Calculated properties

- c-trihafnium tetranitride, under uniaxial strain of +1.2% in the [111] direction: PET-OMat-S (machine-learned potential) volume per atom 10.9 Å³/atom [lab value: unstrained Hf3N4 (I-43d): volume 10.75 Å³/atom (diffraction)]
- elemental phosphorus in #139: LDA volume per atom 14.7 Å³/atom [lab value: P (Cmce): volume 19.03 Å³/atom (293 K, diffraction)]
- Hg₅SSeTe₃ in #160: SOGGA volume per atom 31.2 Å³/atom
- Ba6Pt5O15 in R32: vdW-DF2 volume per atom 17.1 Å³/atom
- RuCo₂Ni₂Si₁₀ in #160, 6 GPa: MS-B86bl volume per atom 12.8 Å³/atom
- PdAl₂ in #225, 4 GPa: HISS+SOC volume per atom 16.5 Å³/atom
- Pb4SnS3Se2 in I4/mmm, -2% uniaxial strain along [110]: r²SCAN volume per atom 27.0 Å³/atom
- elemental sulfur in #166: r2SCAN+D3(BJ) volume per atom 22.3 Å³/atom [lab value: S (Fddd): volume 26.15 Å³/atom (293 K, diffraction)]
- Si2HCl5 in P21/c: HSE06+D3(BJ) volume per atom 26.0 Å³/atom
- UCo4Sn in F-43m: PBEsol+SOC volume per atom 13.5 Å³/atom
- Tl₄CdHgS₄ in #10: PET-OMAD-S (machine-learned potential) volume per atom 26.3 Å³/atom
- InGaNAs in #25: PBEsol volume per atom 18.5 Å³/atom
- CoGa3 in P42/mnm: LDA volume per atom 14.8 Å³/atom [lab value: volume 15.64 Å³/atom (diffraction)]
- MnNbSe₃ in #11: r2SCAN+rVV10 (remark: doubtful: this method may have relaxed the cell to another structure than the given one) volume per atom 20.7 Å³/atom
- SnGe₄Se₃Te₂ in #107, under biaxial strain of -2% in the (110) plane: r²SCAN volume per atom 24.9 Å³/atom
- CoPd₅ in #187, under biaxial strain of +0.8% in the (0001) plane: PBEsol volume per atom 14.2 Å³/atom
- elemental lithium in #139: PBEsol volume per atom 20.2 Å³/atom [lab value: Li (Im-3m): volume 21.63 Å³/atom (293 K, diffraction)]
- C₈H₄N₂Se₂ in #14, 0.5 GPa: r2SCAN+D3(BJ)-ATM volume per atom 12.0 Å³/atom
- Zr₃S₂Se₄ in #156: rev-vdW-DF2 volume per atom 24.2 Å³/atom
- RbCrSe2 in R-3m, spins parallel: r²SCAN volume per atom 24.8 Å³/atom
- Ba₂Sr₂Se₃Te in #139: PBEsol volume per atom 34.6 Å³/atom
- Mg₂Pb₃Se₃S₂ in #44, under uniaxial strain of +1.5% in the [100] direction: PBEsol volume per atom 24.5 Å³/atom
- Y₅TiZn₆ in #71: PBEsol volume per atom 20.5 Å³/atom
- Ti₆CrSb₂ in #38, 3 GPa: PBEsol volume per atom 16.8 Å³/atom
- SiGe in #187, under biaxial strain of +0.75% in the (10-10) plane: PBEsol volume per atom 21.7 Å³/atom
- Hg₃ZnS₄ in #38: LDA volume per atom 23.1 Å³/atom
- Pd₃Cu₃Au₂ in #65, under biaxial strain of -1% in the (001) plane: r²SCAN volume per atom 14.3 Å³/atom
- ScCu₂O₄ in #88: PBEsol volume per atom 9.8 Å³/atom
- InGa₄Al₂Sb₇ in #160, under biaxial strain of -4.5% in the (0001) plane: r²SCAN volume per atom 28.0 Å³/atom
- Na2O in Pnma: MACE-MPA-0 (machine-learned potential) volume per atom 13.8 Å³/atom [lab value: Na2O (Fm-3m): volume 14.25 Å³/atom (diffraction)]
- ReCo₂Ge in #225: r²SCAN volume per atom 12.7 Å³/atom
- C₈H₁₈N₂O₄ in #12, 1 GPa: vdW-DF volume per atom 8.2 Å³/atom [lab value: C8H18N2O4 (C2/m) at ambient pressure: volume 8.38 Å³/atom (298 K, diffraction)]